- AlAsO4 (P2/c): a learned potential, on a structure that the potential relaxed and DFT didn't volume by a learned potential, on a structure that it relaxed and DFT didn't 8.67 Å³ per atom, formation energy by a learned potential, on a structure that it relaxed and DFT didn't -2.311 eV per atom, energy above rivals by a learned potential, on a structure that it relaxed and DFT didn't 28 meV per atom [expt.: AlAsO4 (P3121): volume 13.61 Å³/atom (173 K, diffraction), formation enthalpy -1431.1 kJ/mol (298.15 K)]
- W$_{2}$Tc$_{4}$Be (No. 139): a learned potential, on a structure that the potential relaxed and DFT didn't volume by a learned potential, on a structure that it relaxed and DFT didn't 13.99 Å³ per atom, formation energy by a learned potential, on a structure that it relaxed and DFT didn't 0.010 eV per atom, energy above rivals by a learned potential, on a structure that it relaxed and DFT didn't 124 meV per atom
- NaSi$_{2}$ (No. 164): a learned potential, on a structure that the potential relaxed and DFT didn't volume by a learned potential, on a structure that it relaxed and DFT didn't 21.56 Å³ per atom, formation energy by a learned potential, on a structure that it relaxed and DFT didn't 0.095 eV per atom, energy above rivals by a learned potential, on a structure that it relaxed and DFT didn't 108 meV per atom
- indium(III) nitride (No. 136): a learned potential, on a structure that the potential relaxed and DFT didn't volume by a learned potential, on a structure that it relaxed and DFT didn't 16.01 Å³ per atom, formation energy by a learned potential, on a structure that it relaxed and DFT didn't 0.018 eV per atom, energy above rivals by a learned potential, on a structure that it relaxed and DFT didn't 54 meV per atom [expt.: InN (P63mc): volume 15.39 Å³/atom (diffraction), formation enthalpy -4.2 kcal/mol, or -0.0911 eV/atom (298 K)]